First-principles data

Formula & Symmetry & Case & lab value & Method & Mean atomic volume [Å³/atom] \\
\hline
BiO$_{6}$Pb$_{2}$Ti & Fm$\bar{3}$m & at 4 GPa & - & r2SCAN meta-GGA & 13.8 \\
Na2La2Si3O10 & I4/mmm & - & - & SevenNet-l3i5+D3(BJ) (machine-learned potential) & 10.6 \\
LaIr3GeSi & P6/mmm & - & - & PET-OMat-S (machine-learned potential) & 17.5 \\
MoN$_{3}$TaW & R3 & -0.75% biaxial strain in the (0001) plane & - & GGA-PBE & 10.4 \\
Ru2B3 & P63/mmc & +1% biaxial strain in the (0001) plane & unstrained Ru2B3 (P63/mmc): volume = 9.36 Å³/atom (diffraction) & r2SCAN meta-GGA & 9.5 \\
IInSbSc & P$\bar{6}$m2 & - & - & rev-vdW-DF2 & 31.3 \\
14H-SiC & P3m1 & +1% biaxial strain in the (0001) plane & unstrained SiC (P3m1): volume = 10.35 Å³/atom (diffraction) & Tersoff (force field) & 10.3 \\
In7PAs3Sb3 & Imm2 & - & - & GGA-PBE & 32.0 \\
CdNSbSi & P3m1 & +1.5% uniaxial strain along [1-100] & - & PW91 & 22.0 \\
platinum disulfide & P$\bar{3}$m1 & - & volume = 18.26 Å³/atom (diffraction) & DFT-LDA & 16.5 \\
FePtPdNi & P2/m & +3% uniaxial strain along [100] & - & PET-OMat-S (machine-learned potential) & 13.3 \\
C$_{2}$Hf$_{2}$N$_{3}$Ti$_{3}$ & I4/mmm & +0.8% biaxial strain in the (001) plane & - & optB86b-vdW & 10.9 \\
alpha-SnO & P4/nmm & - & volume = 17.46 Å³/atom (diffraction) & DFT-LDA & 16.3 \\
HgNPSi & P3m1 & - & - & GGA-PBE & 17.7 \\
C$_{3}$V$_{4}$Zn & P6$_{3}$/mmc & - & - & GGA-PBEsol & 10.2 \\
GaInN$_{5}$Sc$_{3}$ & Cm & -2.4% biaxial strain in the (001) plane & - & GGA-PBEsol & 10.9 \\
C$_{3}$GeSi$_{2}$ & P3m1 & - & - & MACE-MPA-0+D3(BJ) (machine-learned potential) & 10.9 \\
AlB$_{5}$N$_{4}$Sb$_{2}$ & Cm & - & - & DFT-LDA & 13.5 \\
O$_{9}$STe$_{2}$ & Cmmm & at 8 GPa & - & SevenNet-0 (machine-learned potential) & 12.7 \\
In5GaN6 & P3m1 & +1% uniaxial strain along [0001] & - & GGA-PBE & 15.5 \\
FNb$_{4}$O$_{5}$Tl & P4/mmm & - & - & SevenNet-l3i5 (machine-learned potential) & 14.0 \\
BaC$_{2}$Cl$_{2}$N$_{2}$S$_{2}$Sn & Pm & +0.8% biaxial strain in the (001) plane & - & GGA-PBEsol & 21.4 \\
fluorite-type nickel disilicide & - & - & volume = 13.17 Å³/atom (diffraction) & GGA-PBEsol & 13.0 \\
Ge$_{3}$IrLa & I4mm & +1% biaxial strain in the (001) plane & - & r2SCAN meta-GGA & 20.2 \\
As$_{4}$Mg$_{2}$SiSn & I$\bar{4}$ & - & - & PET-OMAD-S (machine-learned potential) & 25.4 \\
HfS$_{2}$Te$_{2}$W & P$\bar{6}$m2 & -0.5% biaxial strain in the (0001) plane & - & rev-vdW-DF2 & 23.3 \\
Mg2Ni3Ga & R-3m & - & - & DFT-LDA & 13.0 \\
BiK$_{3}$O$_{8}$V$_{2}$ & P$\bar{3}$m1 & - & - & PBE+U & 17.8 \\
Ta2TiVC4 & P2/m & - & - & GGA-PBEsol & 10.2 \\
AlGa$_{3}$N$_{6}$Y$_{2}$ & Cm & - & - & PET-OMAD-S (machine-learned potential) & 13.0 \\
GeO$_{4}$Sn & F$\bar{4}$3m & - & - & LAK & 24.9 \\
CaCu5-type Cu$_{5}$Y & - & - & volume = 14.81 Å³/atom (diffraction) & MACE-MPA-0 (machine-learned potential) & 15.2 \\